DFT results

According to GGA-PBEsol, β-Ga2O3 (C2/m) (+2% uniaxial strain along [010]) has a mean atomic volume of 10.7 A^3/atom. As measured, unstrained Ga2O3 (C2/m) has a volume of 10.44 Å³/atom (273 K, diffraction).
At the r²SCAN level, NaRhF6 (R-3) (-0.8% (0001) biaxial strain) shows a mean atomic volume of 13.9 A^3/atom.
At the HSE level, Zr3SiC (Pm-3m) shows a mean atomic volume of 17.6 A^3/atom.
According to r²SCAN, NaB2NbO6 (R-3) has a mean atomic volume of 10.9 A^3/atom.
At the r²SCAN level, Ag2CdI4 (P-42m) shows a mean atomic volume of 38.4 A^3/atom.
At the r²SCAN+D4+SOC level, Ba2Sr2ZnAu (P-4m2) shows a mean atomic volume of 40.3 A^3/atom.
According to vdW-DF3-opt1, Zn5Ag (P4/mmm) has a mean atomic volume of 14.4 A^3/atom.
According to r²SCAN, Ca2HgSi (Fm-3m) has a mean atomic volume of 24.9 A^3/atom.
According to r²SCAN, CaScSe2 (R-3m) has a mean atomic volume of 22.8 A^3/atom.
At the LDA level, half-Heusler LiMgP (F-43m) shows a mean atomic volume of 17.2 A^3/atom.
At the HISS level, ZrFe4Au (F-43m) shows a mean atomic volume of 14.9 A^3/atom.
According to HSEsol, Ta2NbWRu2 (Cmmm) has a mean atomic volume of 15.6 A^3/atom.
According to HSE, alpha-TiAu (+2.4% [001] uniaxial strain) has a mean atomic volume of 16.8 A^3/atom. Experimentally, unstrained TiAu (Pm-3m) has a volume of 17.23 Å³/atom (diffraction).
At the r²SCAN+D3(BJ)-ATM level, CCl2F2 (Fdd2) (P = 3 GPa) shows a mean atomic volume of 16.2 A^3/atom.
At the HSE level, V2PdSi2 (Immm) shows a mean atomic volume of 13.5 A^3/atom.
According to PET-MAD-S 1.6 (machine-learned potential), PbCdSn2Te4 (Pmmm) has a mean atomic volume of 32.0 A^3/atom.
At the PET-OMat-S (machine-learned potential) level, Nb2Co3Al (Cmmm) shows a mean atomic volume of 13.5 A^3/atom.
At the r²SCAN+SOC level, PtTe5 (P2/m) shows a mean atomic volume of 30.3 A^3/atom.
According to r²SCAN, HfRuFeGe (F-43m) has a mean atomic volume of 14.1 A^3/atom.
At the PET-MAD-S 1.6 (machine-learned potential) level, KNa2Sb (Fm-3m) (-1.6% biaxial strain in the (001) plane) shows a mean atomic volume of 27.9 A^3/atom.
At the r²SCAN+SOC level, Mg4LaZn3 (P4/mmm) shows a mean atomic volume of 22.4 A^3/atom.
According to SOGGA, NbMoCo6 (P4/mmm) has a mean atomic volume of 11.4 A^3/atom.
At the PET-OMat-S (machine-learned potential) level, KTlS (P3m1) shows a mean atomic volume of 33.9 A^3/atom.
According to LDA, BaSrZn2Sn2 (P-3m1) has a mean atomic volume of 27.6 A^3/atom.
According to r²SCAN, Ge3P4 (P63/m) has a mean atomic volume of 23.6 A^3/atom.
According to HSE, Cs2BiF6 (P-3m1) has a mean atomic volume of 21.4 A^3/atom.
At the PBEsol+U level, CuAuAl2S4 (I-4) shows a mean atomic volume of 19.2 A^3/atom.
According to PET-OMat-S (machine-learned potential), SnGeSi (Imm2) (remark: doubtful) has a mean atomic volume of 21.4 A^3/atom.
At the TPSS level, TiPtGe (P-6m2) shows a mean atomic volume of 15.3 A^3/atom.
At the GGA-PBEsol level, RbK3Zn2As2H2 (Pm) shows a mean atomic volume of 25.8 A^3/atom.
According to SevenNet-l3i5 (machine-learned potential), V2Ru (P4/mmm) has a mean atomic volume of 13.5 A^3/atom.
According to r²SCAN+rVV10, Ba4Li3AgAs4 (Imm2) has a mean atomic volume of 27.0 A^3/atom.